First-principles data

CsMnP (space group P4/nmm) (spins ferromagnetic) was studied in PW91, where its electronic density of states near the Fermi level (within about 0.4 eV) equals 0.821 states/eV per atom, its degree of spin polarisation around EF equals -46.37 % and its largest on-site spin moment equals 1.617 μ_B. Experiment gives CsMnP (P4/nmm) an ordered moment of 3.55 μB (powder, for Mn, 5 K, neutron diffraction).